{"formula": "LaCu", "sg": "R-3m", "case": "on the lattice of SrCu", "xc": "rev-vdW-DF2", "computed band gap [eV]": 0.00}
{"formula": "CaMnTe2O8", "sg": "C2/m", "xc": "SCAN+rVV10", "remark": "doubtful: the cells may differ in a second way, such as a distortion that only some of them made, so their differences needn't come from the stated change", "computed band gap [eV]": 0.57}
{"formula": "Ca2MoO5", "sg": "C2", "case": "at 9 GPa", "xc": "HSEsol", "computed band gap [eV]": 4.40}
{"formula": "rhombohedral Ba₂AgGa", "sg": "No. 160", "xc": "r2SCAN+rVV10", "computed band gap [eV]": 0.00}
{"formula": "trigonal K₂GeH₆", "sg": "No. 164", "case": "on the lattice of K2SiH6", "xc": "WC", "computed band gap [eV]": 0.49}
{"formula": "tetragonal MgSc₃Mn₂", "sg": "No. 123", "xc": "hybrid DFT (HSE06)", "remark": "doubtful: it relaxed to a cell whose proportions differ from the given one's by over 8%", "computed band gap [eV]": 0.00}
{"formula": "tetragonal VNbMo₆", "sg": "No. 123", "xc": "rev-vdW-DF2", "computed band gap [eV]": 0.00}
{"formula": "tetragonal ordered Cd₀.₂₅Mg₀.₇₅O", "sg": "No. 115", "xc": "DFT-PBEsol", "computed band gap [eV]": 1.70}
{"formula": "hexagonal lanthanum fluoride sulfide", "sg": "No. 187", "xc": "hybrid DFT (HSE06)", "computed band gap [eV]": 2.50, "lab value": "LaSF (P4/nmm): optical gap 2.8 eV (at an unstated temperature)"}
{"formula": "A15 V₃Au", "xc": "GW (G₀W₀@PBEsol)", "computed band gap [eV]": 0.00, "lab value": "band gap 0 eV (A15, a metal, no gap)"}
{"formula": "hexagonal silver aluminum oxide", "sg": "No. 194", "case": "-1.5% biaxial strain in the (11-20) plane", "xc": "optB88-vdW", "computed band gap [eV]": 1.72, "lab value": "unstrained AgAlO2 (β, cristobalite type): band gap 2.83 eV"}
{"formula": "AgCuHgSiS4", "sg": "I-4", "xc": "hybrid DFT (HSE06)", "computed band gap [eV]": 1.56}
{"formula": "cubic beryllia", "sg": "No. 216", "xc": "DFT (LDA)", "computed band gap [eV]": 6.72, "lab value": "BeO (wurtzite, P63mc): band gap 10.59 eV"}
{"formula": "Y2SiMoO8", "sg": "I-4", "case": "+2.4% biaxial strain in the (001) plane", "xc": "r2SCAN+D3(BJ)-ATM", "computed band gap [eV]": 2.62}
{"formula": "orthorhombic Hf₂IrSi₂", "sg": "No. 71", "xc": "hybrid DFT (HSE06)", "computed band gap [eV]": 0.00}
{"formula": "rhombohedral ordered KBa₀.₅Sr₀.₅I₃", "sg": "No. 146", "case": "-1.5% biaxial strain in the (0001) plane, other dimensions held", "xc": "hybrid DFT (HSE06)", "computed band gap [eV]": 5.18}
{"formula": "hexagonal zinc telluride", "sg": "No. 181", "case": "+2.25% uniaxial strain along [0001], other dimensions held", "xc": "hybrid DFT (HSE06)", "computed band gap [eV]": 1.30, "lab value": "unstrained ZnTe (F-43m): band gap 2.26 eV (bulk)"}
{"formula": "Cd3ZnTe4", "sg": "P3m1", "xc": "HISS", "computed band gap [eV]": 1.95}
{"formula": "Ba3BeN2Se", "sg": "P4/mmm", "xc": "hybrid DFT (HSE06)", "computed band gap [eV]": 0.80}
{"formula": "hexagonal ordered Mg₂CuSn₀.₅Ge₀.₅", "sg": "No. 187", "xc": "LAK", "computed band gap [eV]": 0.00}
{"formula": "orthorhombic InSbS₃", "sg": "No. 36", "case": "-1.2% uniaxial strain along [010]", "xc": "PBE0", "computed band gap [eV]": 1.69}
{"formula": "cubic LiTiRhSi", "sg": "No. 216", "xc": "DFT (LDA)", "computed band gap [eV]": 0.99}
{"formula": "monoclinic rubidium hexafluorophosphate", "sg": "No. 12", "xc": "hybrid DFT (HSE06)", "computed band gap [eV]": 9.72}
{"formula": "trigonal VWSe₃Te", "sg": "No. 156", "case": "on the lattice of NbWSe3Te", "xc": "r2SCAN+D3(BJ)-ATM", "remark": "doubtful: the gap is so narrow that the bands may be crossed or inverted", "computed band gap [eV]": 0.03}